Simulation summary

According to DFT-PBEsol, Zr3TiO8 (space group I-42m) has an average volume per atom of 11 Å3/atom.
At the DFT-PBE level, NaPb₂S₆I (space group No. 225) shows an average volume per atom of 25 Å3/atom.
In experiments on AgAl (R-3m), the volume is 17.18 Å³/atom (diffraction). According to EAM (force field), AgAl intermetallic (space group No. 194) (remark: doubtful: it relaxed to a cell whose proportions differ from the given one's by over 8%) has an average volume per atom of 17 Å3/atom.
According to PBE+D3(BJ), MgCd2ZnSe4 (space group Imm2) has an average volume per atom of 27 Å3/atom.